Computed values

Hf3MoZn2 in P-3m1 was studied in r2SCAN, where its cell volume per atom equals 18.0 Å^3/atom.
SrRh2As2 in I4/mmm was studied in r2SCAN, where its ΔH_f equals -0.90 eV/atom.
Within r2SCAN, the (101) surface of ScAsTe in Pnma is found to have a VBM depth below vacuum of 4.41 eV.
Within r2SCAN+rVV10, from the optical spectrum, trigonal Fe2Zn in P-3m1 is found to have a free-carrier plasma energy of 6.55 eV.
Within r2SCAN, monoclinic LiNi5 in C2/m is found to have a ΔH_f of 0.04 eV/atom.
orthorhombic Hf3PtC in Cmcm was studied in r2SCAN, where its ΔH_f equals -0.99 eV/atom.
The (110) surface of MgPt7 in Fm-3m was studied in r2SCAN, where its surface energy equals 1.90 J/m2.
Within HSE06, stillwellite-type barium borophosphate is found to have a calculated minimum direct band gap of 7.55 eV and a calculated energy gap including spin-orbit interaction of 7.55 eV.
A (01-15) slab of rhombohedral YCo3 in R-3m was studied in r2SCAN (remark: perhaps lowered by a distortion), where its surface energy equals 1.72 J/m2.
GaSiO3 in I41/a was studied in r2SCANh, where its cell volume per atom equals 15.7 Å^3/atom.
orthorhombic SrNiN in Pnma was studied in r2SCAN (remark: the magnetic order is undecided), where its maximum local moment m_max equals 0.60 μ_B, its magnetic polarization J equals 0.07 T, its magnitude of the spin polarization at the Fermi level equals 15 % and its energy of the lowest non-ferromagnetic order relative to the ferromagnetic state equals -24 meV per magnetic atom.
Within PBEsol, for the best-conducting or the mean polarisation, rhombohedral CaTaN2 in R-3m (wavelength: 633, thickness: 10) is found to have a ħω_p of the lowest plasmon (most conductive polarisation or polarisation average) of 1.81 eV and a photon energy for an interband contribution of 1 to the imaginary permittivity (light polarized along the best-conducting direction or polarization-averaged) of 0.55 eV.
A (10-1) slab of monoclinic CsCuSe2 in P2_1/c was studied in r2SCAN (remark: perhaps lowered by a distortion), where its surface energy equals 0.20 J/m2.
triclinic Ga3AlO6 in P-1 was studied in DD-r2SCANH with spin-orbit coupling, where its calculated E_gap equals 6.12 eV. Experiment gives Al0.5Ga1.5O3 (alloy, monoclinic beta, C2/m) a band gap of 5.15 eV (film, XPS energy loss onset).
tetragonal Ag2ZnSiTe4 in I-4 was studied in r2SCAN's bands fitted to HSE06's (with spin-orbit coupling), where its band gap used in the calculation (HSE06 with spin-orbit coupling) equals 1.38 eV.
Within r2SCAN0, orthorhombic Mg3V2O8 (magnesium orthovanadate) in Cmce is found to have a high-frequency dielectric constant ε_∞ of 3.30, a lowest optical phonon frequency at Γ of 149 cm-1 and a highest optical phonon frequency for q → 0 including the nonanalytic term of 1009 cm-1.